[GGA-PBEsol] β-silicon nitride(0001) surface, d_slab = 7.3 Å: electron affinity = 4.05 eV [experiment: Si3N4 (amorphous): electron affinity = 2.1 eV]
[GGA-PBE] zinc-blende GeSi(1 1 0) surface, 4.0 Å layer with hydrogen surface passivation: electron affinity = 2.89 eV
[HSE06@PBE] potassium bismuth sulfide(11-20) surface (R-3m), d_slab = 8.3 Å: electron affinity = 2.14 eV
[PBE+D3] ilmenite CdSnO3 (R-3), (0001) surface, 10.0 Å film: electron affinity = 4.82 eV
[GGA-PBE] CSSiZn, (11-20) film, approximately 8 Å thick, indexed in the unit cell of the ordered structure: electron affinity = 4.01 eV
[r2SCAN+SOC] Ge2PbSi(1 0 0) surface (Pmn2_1), d_slab = 8.4 Å: electron affinity = 4.48 eV
[HSE06@PBE] alpha-germanium selenide (Pnma), sheet, 3-layer: electron affinity = 3.41 eV [experiment: GeSe (Pnma): electron affinity = 4.27 eV (ionisation energy less the band gap)]
[HSE06@PBE] alumina(11-20) surface (R3m), d_slab = 4.5 Å: electron affinity = 3.12 eV [experiment: Al2O3 (phase not stated): electron affinity = 1.35 eV]
[WC] Ga3In2P5(1 0 0) surface (Imm2), d_slab = 8.0 Å: electron affinity = 3.91 eV
[r2SCAN+D3(BJ)] MgCd2Cl6 (P-31m), sheet, 1 layer: electron affinity = 3.46 eV
[HSE06] wurtzite aluminum phosphide(10-10) surface (P6_3mc), d_slab = 6.7 Å: electron affinity = 3.66 eV
[HSE06] Li4AgCl5 (I4/mmm), (100) surface, 5.6 Å film: electron affinity = 2.95 eV
[r²SCAN] indium nitride, (11-20) film, roughly 7 angstroms thick: electron affinity = 4.77 eV
[GGA-PBEsol] AsIn3PSb(1 0 0) surface (Imm2), d_slab = 8.9 Å: electron affinity = 4.04 eV
[GGA-PBE] Mo3S8W (Pm), sheet, 2-layer (remark: doubtful): electron affinity = 3.99 eV
[GGA-PBE] CdPbTe2(1 0 0) surface (Pmn2_1), d_slab = 4.6 Å: electron affinity = 4.12 eV
[HSE06@PBE] SnSe2, sheet: electron affinity = 5.02 eV
[LAK] β-AlGaO3(1 0 0) surface (C2/m), d_slab = 17.7 Å: electron affinity = 3.40 eV
[GGA-PBEsol] Hg2SeTe (R3m), (11-20) surface, 6.7 Å film: electron affinity = 4.38 eV
[PBEsol+D3] In2SeTe (P3m1), sheet, 1-layer slab (remark: doubtful): electron affinity = 4.54 eV
[GGA-PBEsol] wurtzite HgTe (P63mc), (10-10) surface, 4.0 Å film: electron affinity = 4.03 eV [experiment: HgTe (F-43m): electron affinity = 5.5 eV]
[r²SCAN] CdI2-type platinum dioxide, sheet, 3-layer: electron affinity = 5.50 eV
[GGA-PBEsol] CuPt-ordered AlInP2(11-20) surface, d_slab = 4.0 Å: electron affinity = 3.78 eV
[LDA] Br6MgSn, sheet: electron affinity = 5.56 eV
[GGA-PBE] ZnSnO3 (C2/m), (100) surface, 6.3 Å film: electron affinity = 5.61 eV
[PBE+D3(BJ)] BiSbSe2Te (R-3m), sheet, 3-layer: electron affinity = 4.75 eV
[GGA-PBE] CoCl2, neutral Co-on-Cl antisite in a sheet, 36-atom cell (remark: doubtful): electron affinity = 5.87 eV
[GGA-PBE] MgO8Sn6Zn, sheet (remark: doubtful): electron affinity = 2.21 eV
[PBEsol+D3(BJ)] Ga2AlAs3 (Imm2), (010) surface, 12.2 Å film: electron affinity = 4.21 eV
[HSE06@PBE] hexagonal cadmium telluride(10-10) surface, d_slab = 4.0 Å: electron affinity = 3.45 eV [experiment: CdTe (zinc blende, F-43m): electron affinity = 4.28 eV (300 K)]
[r²SCAN] S4TeZn5(1 0 0) surface (I-4m2), d_slab = 7.8 Å: electron affinity = 3.38 eV
[GGA-PBEsol] alpha-quartz GeO2 (P3221), (0001) surface, 11.4 Å film: electron affinity = 4.79 eV